Computed values

Zn$_{3}$S$_{2}$Se in P$\bar{3}$m1, trigonal was studied in PBEsol, where its average DOS within approximately ±0.2 eV of the Fermi level equals 0.192 states/eV per atom. SnGeSi$_{2}$O$_{8}$ in I$\bar{4}$m2, tetragonal was studied in PBEsol, where its heat of formation equals -2.06 eV/atom. 2H-SiC in P63mc (+1.12% shear strain between [0001] and [1-100]) was studied in PBEsol (remark: without LO-TO splitting), where its highest-frequency Γ mode without LO–TO splitting equals 828 cm⁻¹. As measured, unstrained SiC (3C (zinc blende), F-43m) has a highest zone-centre phonon of 797.5 cm⁻¹ (292 K, FTIR reflectance). Within PBE+U, EuSrNb$_{2}$O$_{7}$ in Cmc2$_{1}$, orthorhombic is found to have a heat of formation of -3.29 eV/atom. Within MACE-MPA-0 (machine-learned potential), SnCSi2O8 in C2 is found to have a lowest zone-centre optic mode frequency (negative when imaginary) of 103.2 cm⁻¹. Within r2SCAN, cubic Laves phase LuAl$_{2}$ in Fd$\bar{3}$m, cubic is found to have a lowest zone-centre optic mode frequency (negative when imaginary) of 115.9 cm⁻¹. Within PET-MAD-S 1.6 (machine-learned potential), Al$_{2}$NP in P3m1, trigonal (remark: without LO-TO splitting) is found to have a highest-frequency Γ mode without LO–TO splitting of 667 cm⁻¹. Within HSE06@PBE, ordered SnS$_{1.5}$Se$_{0.5}$ in P3m1, trigonal ((0001) in-plane biaxial strain of -1.2%) is found to have a calculated bandgap of 1.15 eV. Nb$_{3}$Mo$_{3}$PtAl in Pmm2, orthorhombic (under uniaxial strain of -3% in the [100] direction) was studied in PBEsol, where its distance from molybdenum to the furthest atom in its first coordination sphere equals 3.117 Å and its ⟨ε$_{⊥}$⟩ equals 0.780 %. Within rSCAN, Pb2STe in P4/mmm is found to have a calculated bandgap of 0.27 eV. Within AM05, a sheet of PbO (+0.5% biaxial strain in its plane) is found to have an E(ε) − E(0) of 0.331 meV per atom and a mean in-plane 2D stress (positive = tensile) of 0.253 N/m. Within PBEsol, LaYIn$_{2}$O$_{6}$ in P3m1, trigonal (external pressure of 6 GPa) is found to have a hole conductivity effective mass (directional harmonic mean) of 3.921 m₀. Within PBEsol, Na$_{2}$MgGeO$_{4}$ in C2/m, monoclinic ((001) in-plane biaxial strain of +3%) is found to have a calculated minimum direct energy gap of 2.575 eV. Within PBEsol, Cu3Mn in Pmmm (+3% biaxial strain in the (001) plane) is found to have a distance from manganese to the furthest atom in its first coordination sphere of 2.620 Å and an out-of-plane strain ε$_{⊥}$ for the (001) orientation of -1.877 %. gallium(III) nitride in P6$_{3}$/mmc, hexagonal was studied in rev-vdW-DF2, where its electron effective mass m* equals 0.20 m₀. In experiments on GaN (wurtzite), the electron mass is 0.2 m_e (Gamma valley). Within PBEsol, HfZrN2F2 in P-4m2 (+1% uniaxial strain along [110]) is found to have a ⟨ε$_{⊥}$⟩ of -0.182 %. WCrO$_{4}$ in Cmmm, orthorhombic was studied in RPBE, where its net spin moment equals 0.00 μ_B/atom. Cu2ZnZrSe4 in I-42m was studied in PBE (remark: doubtful), where its hole conductivity effective mass (directional harmonic mean) equals 1.952 m₀. Within LDA, Heusler VCo$_{2}$Al is found to have a net spin moment of 0.42 μ_B/atom. Experimentally, VCo2Al (Fm-3m) has a saturation moment per atom of 0.412 μB (L2_1/B2, partial B2 disorder). Within r2SCAN, NbAg in Pm-3m is found to have a V/N of 17.8 Å³ per atom. FeCoB2 in Pmn21 was studied in PBE, where its net spin moment equals 0.28 μ_B/atom. Within PBEsol, CdCu3SnSiO8 in R3m is found to have a V/N of 11.2 Å³ per atom. Within EAM (force field), NiCu in I4$_{1}$/amd, tetragonal ((001) in-plane biaxial strain of +1.5%) is found to have an E(ε) − E(0) of 2.040 meV per atom and a mean in-plane stress (negative in compression) of 1.792 GPa. Within SevenNet-l3i5 (machine-learned potential), zinc-blende scandium mononitride is found to have a Debye temperature derived from elastic moduli of 508.2 K. As measured, ScN (Fm-3m) has a Debye temperature of 721 K.